GGA-PBEsol run on monoclinic Mo1 Ni1 Si4 Ti2 [Pm, #6] finished: density of states within about 0.2 eV of the Fermi level = 0.388 states/eV per atom
WC run on rhombohedral Ag3 Au1 [R-3m, #166] finished: density of states within about 0.2 eV of the Fermi level = 0.267 states/eV per atom, mean Fermi velocity = 13.33 10⁵ m/s
PBE+D3(BJ) run on trigonal Au2 Hg2 O5 [P-3m1, #164] finished: density of states within about 0.2 eV of the Fermi level = 0.427 states/eV per atom
r²SCAN run on fcc cobalt finished: density of states within about 0.2 eV of the Fermi level = 0.662 states/eV per atom, mean Fermi velocity = 5.408 10⁵ m/s, spin polarisation near the Fermi level = -60.76 %, largest spin moment on one atom = 1.968 μB [lab value: Co (cubic close-packed (fcc), nanocrystalline, Fm-3m): ordered moment = 1.8 μB (film, 21.6 nm, for Co, 300 K, SQUID magnetometry)]
optB88-vdW run on NaYAsBr [P4/mmm], -3% biaxial strain in the (001) plane (remark: doubtful) finished: density of states within about 0.2 eV of the Fermi level = 0.030 states/eV per atom
GGA-PBEsol run on Zr2Ta3N5 [R-3m] (remark: doubtful) finished: density of states within about 0.2 eV of the Fermi level = 0.429 states/eV per atom
DFT-LDA run on orthorhombic N3 Ta1 V1 W1 [Amm2, #38] finished: density of states within about 0.2 eV of the Fermi level = 0.409 states/eV per atom
GGA-PBEsol run on FeTe [Fm-3m] (remark: not the ground state) finished: density of states within about 0.2 eV of the Fermi level = 2.166 states/eV per atom, mean Fermi velocity = 2.227 10⁵ m/s, spin polarisation near the Fermi level = -75.44 %, largest spin moment on one atom = 2.430 μB [lab value: FeTe (P4/nmm): ordered moment = 2 μB (for Fe, approximate value, slight excess Fe, neutron diffraction)]
DFT-LDA run on rhombohedral Mg1 Sb2 Sn1 [R3m, #160], lattice parameters set to MgSnBi2 values (remark: doubtful) finished: density of states within about 0.2 eV of the Fermi level = 0.223 states/eV per atom
RPBE run on tetragonal Mo1 O6 Re1 [P4/mmm, #123] finished: density of states within about 0.2 eV of the Fermi level = 0.165 states/eV per atom
GGA-PBEsol run on orthorhombic C4 Ta3 Ti1 [Cmmm, #65] finished: density of states within about 0.2 eV of the Fermi level = 0.313 states/eV per atom
revPBE run on TiNbGe2Si2 [C2], +1.6% biaxial strain in the (100) plane finished: density of states within about 0.2 eV of the Fermi level = 0.315 states/eV per atom